Gd2OSe2 (Pnma): theory against experiment

Volume
- lab: 22.22 Å³/atom (153 K, diffraction)
- calculated, r2SCAN+rVV10: 22.37 Å³/atom
- calculated, PBEsol: 21.92 Å³/atom
- calculated, r2SCAN: 22.71 Å³/atom
- calculated, MACE-MPA-0+D3(BJ) (machine-learned potential): 21.82 Å³/atom